Computed values

[MACE-MPA-0 (machine-learned potential)] La₂NiRhGe₆ (space group Amm2, No. 38): atomic volume = 20 A^3/atom
[vdW-DF2] GeSi₂C₃ (space group Cm, No. 8), -1% isotropic strain within the (001) plane: atomic volume = 12 A^3/atom
[PET-OMAD-S+D3(BJ) (machine-learned potential)] ordered GaAs₀.₅Sb₀.₅ (space group P4̄m2, No. 115), +1.5% isotropic strain within the (001) plane: atomic volume = 25 A^3/atom
[GGA-PBEsol] V₄WRu (space group Cmmm, No. 65), -3% isotropic strain within the (001) plane: atomic volume = 13 A^3/atom
[PET-OMat-S (machine-learned potential)] BaAgGe (space group P4/nmm): atomic volume = 29 A^3/atom
[BEEF-vdW] Pb₃SnSe₄ (space group R3̄m, No. 166), -3% isotropic strain within the (0001) plane: atomic volume = 29 A^3/atom
[GGA-PBEsol] Ga₄NP₂As (space group R3m, No. 160): atomic volume = 18 A^3/atom
[r²SCAN] Zr₄Mo₄Al₃Ga (space group Amm2, No. 38), -2.4% isotropic strain within the (001) plane: atomic volume = 18 A^3/atom
[GGA-PBEsol] TiNbB₄ (space group Pmma, No. 51), (2,2) superlattice: atomic volume = 9 A^3/atom
[r2SCAN+D3(BJ)-ATM] Sr₂HfO₄ (space group Pbam, No. 55), +1.5% isotropic strain within the (001) plane: atomic volume = 15 A^3/atom
[r2SCAN+D3(BJ)-ATM+SOC] Ne (space group Pm3̄n, No. 223): atomic volume = 18 A^3/atom
[GFN1-xTB (tight binding)] zinc-blende BN: atomic volume = 6 A^3/atom [lab value: volume = 5.91 Å³/atom (diffraction)]
[GGA-PBEsol] MgZn₂O₃ (space group Immm, No. 71): atomic volume = 11 A^3/atom
[mBEEF] Si₂N₂O (space group Cmc2₁, No. 36), +3% isotropic strain within the (001) plane: atomic volume = 12 A^3/atom [lab value: unstrained Si2N2O (Cmc21): volume = 11.81 Å³/atom (diffraction)]
[GGA-PBEsol] RbKBi₂F₈ (space group C2/m, No. 12) (remark: doubtful: two programs disagree under PBEsol): atomic volume = 18 A^3/atom
[GGA-PBEsol] HfZrZnGa (space group I4̄m2, No. 119): atomic volume = 18 A^3/atom
[vdW-DF-C09] LaZn₄Ag₂ (space group I4/mmm, No. 139): atomic volume = 17 A^3/atom
[r²SCAN] MgZn₃Se₂Te₂ (space group Amm2, No. 38): atomic volume = 27 A^3/atom
[HSE] RbAsCl₃F (space group P1, No. 1): atomic volume = 32 A^3/atom
[r²SCAN] SrYRu₂Ge₂ (space group P4mm, No. 99): atomic volume = 22 A^3/atom
[MACE-MPA-0 (machine-learned potential)] ScCdNi4 (space group F-43m), +1% uniaxial strain along [001]: atomic volume = 14 A^3/atom
[r²SCAN] MgRhZn (space group Imma, No. 74): atomic volume = 16 A^3/atom
[HSE] CdPbF₆ (space group R3̄, No. 148) (remark: doubtful: it relaxed to a cell whose proportions differ from the given one's by over 8%): atomic volume = 18 A^3/atom
[PET-OMat-S (machine-learned potential)] LaAuS₂ (space group P2₁/m, No. 11), under uniaxial strain of +3.6% in the [100] direction (remark: doubtful): atomic volume = 32 A^3/atom